Simulation summary

In8Ni3Mg4 (#115) was studied in r2SCAN meta-GGA, where its interband ε2 (3 eV) equals 11 and its interband ε2 (5 eV) equals 3.0. Within r2SCAN+U, BaCoC2O6 (#2) is found to have an electrons per atom (filled shells, O 2p) of 4.9 and a band centre from the valence band top (filled shells, O 2p) of -3.72 eV. PtNiSb4 (#10) was studied in r2SCAN meta-GGA, where its formation energy equals -0.35 eV per atom. Within r2SCAN+rVV10 shifted to the HSE06 gap, C4H14MgN2O10P2 (#4) is found to have an onset of direct absorption at 1 per μm of 5.78 eV, a calculated onset above band gap of 0.07 eV, an onset of direct absorption at 10 per μm of 6.54 eV, a direct absorption at 589 nm of 0.00 per μm and an efficiency of an ideal solar cell 0.5 μm thick by direct absorption of 0.0 %. Pt2Pd4La2P (#139) was studied in r2SCAN meta-GGA, where its formation energy equals -0.94 eV per atom. Cs3Cu3P2 (R-3m) was studied in r2SCAN+rVV10, where its electrons per atom (filled shells, Cs 5p) equals 6.0, its band centre from the valence band top (filled shells, Cs 5p) equals -9.53 eV, its electrons per atom (filled shells, Cu 3d) equals 9.8, its band centre from the valence band top (filled shells, Cu 3d) equals -2.01 eV, its electrons per atom (filled shells, P 3p) equals 4.5 and its band centre from the valence band top (filled shells, P 3p) equals -2.02 eV. Pt6TaMg5 (#65) was studied in r2SCAN meta-GGA, where its permittivity at 633 nm (ε1) equals -5.7 and its permittivity at 633 nm (ε2) equals 25. C3H5N5 (#14) was studied in r2SCAN+rVV10, where its volume equals 8.6 Å³ per atom. Experiment gives it a volume of 9.31 Å³/atom (295 K, diffraction). Within r2SCAN+U, gillardite (Cu3NiO6H6Cl2) is found to have an energy above hull of 0.0 meV/atom and a density of 3.74 g/cm³. Within r2SCAN+U, TaCrMn2O6 (#146) is found to have a sizes of spin moments (with spin-orbit coupling, Mn) of 4.15 μB and a sizes of spin moments (with spin-orbit coupling, Cr) of 2.40 μB. orthorhombic CaCl2 (Pnnm) was studied in r2SCAN+rVV10, where its elastic constant (C11) equals 35.9 GPa, its elastic constant (C12) equals 26.1 GPa, its elastic constant (C13) equals 16.6 GPa, its elastic constant (C22) equals 40.4 GPa, its elastic constant (C23) equals 20.8 GPa and its elastic constant (C33) equals 53.3 GPa. Au3Ba4 (#12) was studied in r2SCAN meta-GGA, where its electrons per atom (filled shells, Ba 5p) equals 6.0, its band centre from the Fermi level (filled shells, Ba 5p) equals -14.47 eV, its electrons per atom (filled shells, Au 5d) equals 9.9 and its band centre from the Fermi level (filled shells, Au 5d) equals -4.77 eV. Zn2AgMg (#59) was studied in r2SCAN meta-GGA, where its field gradient Vzz (Zn) equals 0.88 ×10²¹ V/m², its field gradient's asymmetry (Zn) equals 0.38, its quadrupole coupling size (Zn) equals 2.59 MHz and its highest NQR line (Zn) equals 0.757 MHz. Within r2SCAN meta-GGA, Al3Cu2FeTi3 (#189) is found to have a formation energy of -0.29 eV per atom. Co2CrV3(PO4)6 (P1) was studied in HSE06 hybrid DFT, where its sizes of the largest moments within atomic spheres (Co) equals 2.71 μB, its sizes of the largest moments within atomic spheres (Cr) equals 2.41 μB and its sizes of the largest moments within atomic spheres (V) equals 1.50 μB. Within r2SCAN meta-GGA, Sr3CaRh (Ima2) is found to have a colour CIELAB (L*) of 75, a colour CIELAB (a*) of 5, a colour CIELAB (b*) of -1 and a colour CIELAB (C*) of 5.